Crystal; Symmetry; Case; experiment; Method; Remark; Result
TiRhPtCu; No. 47; under an applied pressure of 3 GPa; -; r²SCAN; -; "unit-cell edge length a 3.512 angstrom; unit cell dimension b 3.859 angstrom; unit-cell parameter c 4.020 angstrom; density 12.48 g/cm³; average nearest-neighbor distance ⟨dNN⟩ 2.609 angstrom; shortest bond length from Ti to its first coordination sphere 2.609 angstrom"
LiMnIrO₆; No. 149; -; -; r²SCAN; doubtful; "unit-cell edge length a 4.984 angstrom; unit-cell parameter c 4.423 angstrom; density 6.109 g/cm³; average nearest-neighbor distance ⟨dNN⟩ 1.913 angstrom"
CaTiSeO₆; No. 149; -; -; r²SCAN; -; "unit-cell edge length a 5.006 angstrom; unit-cell parameter c 5.002 angstrom; density 4.021 g/cm³; average nearest-neighbor distance ⟨dNN⟩ 1.886 angstrom"
Sc₆BC; No. 10; (001) biaxial strain, ε = +0.8%; -; r²SCAN; -; "unit-cell edge length a 6.122 angstrom; unit cell dimension b 3.279 angstrom; unit-cell parameter c 8.447 angstrom; density 2.904 g/cm³; average nearest-neighbor distance ⟨dNN⟩ 2.546 angstrom; shortest bond length from B to its first coordination sphere 2.404 angstrom"
Ru₂Co₃Ni; No. 6; under an applied pressure of 3 GPa; -; r²SCAN; -; "unit-cell edge length a 6.033 angstrom; unit cell dimension b 2.587 angstrom; unit-cell parameter c 9.277 angstrom; density 10.38 g/cm³; average nearest-neighbor distance ⟨dNN⟩ 2.471 angstrom; shortest bond length from Ni to its first coordination sphere 2.451 angstrom"
CrCo₇; No. 123; (001) biaxial strain, ε = -3%; -; GGA-PBEsol; doubtful; "unit-cell edge length a 4.753 angstrom; unit-cell parameter c 3.558 angstrom; density 9.597 g/cm³; average nearest-neighbor distance ⟨dNN⟩ 2.376 angstrom; shortest bond length from Co to its first coordination sphere 2.376 angstrom; longest Co–X distance (X = first-shell neighbor) 2.447 angstrom"
Ti₄CoCu₈Al₃; No. 123; (001) biaxial strain, ε = +1.6%; -; GGA-PBEsol; -; "unit-cell edge length a 2.920 angstrom; unit-cell parameter c 24.80 angstrom; density 6.594 g/cm³; average nearest-neighbor distance ⟨dNN⟩ 2.545 angstrom; shortest bond length from Ti to its first coordination sphere 2.607 angstrom; longest Ti–X distance (X = first-shell neighbor) 3.172 angstrom"
Zr2Pt2GaBi; I-42d; -1% biaxial strain in the (110) plane; -; HSE; -; "unit-cell edge length a 6.332 angstrom; unit-cell parameter c 12.51 angstrom; density 11.28 g/cm³; average nearest-neighbor distance ⟨dNN⟩ 2.665 angstrom; shortest bond length from Zr to its first coordination sphere 2.633 angstrom; longest Zr–X distance (X = first-shell neighbor) 3.225 angstrom"
Zr₂NbSi₂; No. 127; uniaxially strained by -3.6% along [110]; -; r²SCAN; -; "unit-cell edge length a 6.785 angstrom; unit-cell parameter c 3.795 angstrom; density 6.308 g/cm³; average nearest-neighbor distance ⟨dNN⟩ 2.565 angstrom; shortest bond length from Zr to its first coordination sphere 2.665 angstrom; longest Zr–X distance (X = first-shell neighbor) 2.826 angstrom"
alpha-PbO2-type tin dioxide; -; uniaxially strained by +1.2% along [001]; "SnO2 (Pbcn): a = 4.714, b = 5.727, c = 5.214 Å (powder, X-ray diffraction, on the paper's own axes); unstrained SnO2 (tetragonal, P42/mnm): density = 6.9 g/cm³"; HSE; -; "unit-cell edge length a 4.698 angstrom; unit cell dimension b 5.733 angstrom; unit-cell parameter c 5.295 angstrom; density 7.020 g/cm³; average nearest-neighbor distance ⟨dNN⟩ 2.034 angstrom; shortest bond length from Sn to its first coordination sphere 2.034 angstrom"
Y₂FePt₃Si₄; No. 115; -; -; r²SCAN; -; "unit-cell edge length a 4.068 angstrom; unit-cell parameter c 9.980 angstrom; density 9.363 g/cm³; average nearest-neighbor distance ⟨dNN⟩ 2.547 angstrom"
cubic SrVO₃; No. 221; -; a = 3.84 Å (cubic perovskite); r²SCAN; -; "unit-cell edge length a 3.841 angstrom; density 5.468 g/cm³; average nearest-neighbor distance ⟨dNN⟩ 2.079 angstrom; shortest bond length from Sr to its first coordination sphere 2.716 angstrom; longest Sr–X distance (X = first-shell neighbor) 2.716 angstrom"
In₅B₂P₅As₂; No. 44; -; -; r²SCAN; -; "unit-cell edge length a 3.861 angstrom; unit cell dimension b 3.884 angstrom; unit-cell parameter c 40.84 angstrom; density 4.883 g/cm³; average nearest-neighbor distance ⟨dNN⟩ 2.380 angstrom"
cobalt digermanide (CoGe₂); No. 12; (001) biaxial strain, ε = +1%; unstrained CoGe2 (face-centered orthorhombic): density = 7.5 g/cm³; r²SCAN; -; "unit-cell edge length a 8.400 angstrom; unit cell dimension b 3.430 angstrom; unit-cell parameter c 6.980 angstrom; density 7.839 g/cm³; average nearest-neighbor distance ⟨dNN⟩ 2.405 angstrom; shortest bond length from Co to its first coordination sphere 2.371 angstrom"
D019 Ni₃In; -; (0001) biaxial strain, ε = +1.5%; unstrained Ni3In (Ni3Sn type, P63/mmc): a = 5.32, c = 4.24 Å; GGA-PBEsol; -; "unit-cell edge length a 5.345 angstrom; unit-cell parameter c 4.117 angstrom; density 9.483 g/cm³; average nearest-neighbor distance ⟨dNN⟩ 2.526 angstrom; shortest bond length from Ni to its first coordination sphere 2.488 angstrom; longest Ni–X distance (X = first-shell neighbor) 2.857 angstrom"
gadolinium niobate (GdNbO₄); No. 15; -; b = 11.09 Å (diffraction, on the paper's own axes); GGA-PBEsol; -; "unit-cell edge length a 7.051 angstrom; unit cell dimension b 11.03 angstrom; unit-cell parameter c 5.082 angstrom; density 6.996 g/cm³; average nearest-neighbor distance ⟨dNN⟩ 1.958 angstrom; conventional unit-cell parameter β 131.0 °"
MnCo₄Pt; No. 10; uniaxially strained by +4.5% along [100]; -; GGA-PBEsol; -; "unit-cell edge length a 4.576 angstrom; unit cell dimension b 2.546 angstrom; unit-cell parameter c 6.130 angstrom; density 11.29 g/cm³; average nearest-neighbor distance ⟨dNN⟩ 2.451 angstrom; shortest bond length from Co to its first coordination sphere 2.400 angstrom"
LuPt2Al2; P4/nmm; -; -; r²SCAN; -; "unit-cell edge length a 4.081 angstrom; unit-cell parameter c 10.66 angstrom; density 11.58 g/cm³; average nearest-neighbor distance ⟨dNN⟩ 2.591 angstrom; shortest bond length from Al to its first coordination sphere 2.422 angstrom; longest Al–X distance (X = first-shell neighbor) 2.529 angstrom"
Sn2Pt3S5Se5; P3m1; at 8 GPa; -; r2SCAN+D3(BJ); -; "unit-cell edge length a 3.649 angstrom; unit-cell parameter c 24.39 angstrom; density 8.134 g/cm³; average nearest-neighbor distance ⟨dNN⟩ 2.489 angstrom; shortest bond length from S to its first coordination sphere 2.401 angstrom; longest S–X distance (X = first-shell neighbor) 2.557 angstrom"
Hf₃Ge₂; No. 127; (001) biaxial strain, ε = -2.4%; unstrained Hf3Ge2 (U3Si2 type, P4/mbm): a = 7.06, c = 3.72 Å; r²SCAN; -; "unit-cell edge length a 6.944 angstrom; unit-cell parameter c 3.775 angstrom; density 12.42 g/cm³; average nearest-neighbor distance ⟨dNN⟩ 2.651 angstrom; shortest bond length from Ge to its first coordination sphere 2.550 angstrom; longest Ge–X distance (X = first-shell neighbor) 2.832 angstrom"
CuInF₄; No. 215; under an applied pressure of 4 GPa; -; r²SCAN; doubtful; "unit-cell edge length a 4.552 angstrom; density 4.478 g/cm³; average of the 4 shortest interatomic distances from the In site 1.999 angstrom"
Ba₃La₆CoCu₂; No. 162; -; -; r²SCAN; -; "unit-cell edge length a 7.402 angstrom; unit-cell parameter c 9.870 angstrom; density 5.076 g/cm³; average nearest-neighbor distance ⟨dNN⟩ 3.159 angstrom"
Co₂PtAl₃; No. 123; -; -; r²SCAN; -; "unit-cell edge length a 2.801 angstrom; unit-cell parameter c 9.406 angstrom; density 8.862 g/cm³; average nearest-neighbor distance ⟨dNN⟩ 2.490 angstrom"
MgCo6GaC2; Fm-3m; +3% uniaxial strain along [111]; -; GGA-PBEsol; -; "unit-cell edge length a 7.441 angstrom; density 7.611 g/cm³; average nearest-neighbor distance ⟨dNN⟩ 2.007 angstrom; shortest bond length from Co to its first coordination sphere 1.859 angstrom; longest Co–X distance (X = first-shell neighbor) 1.862 angstrom; mean transverse strain ε_trans -0.901 %"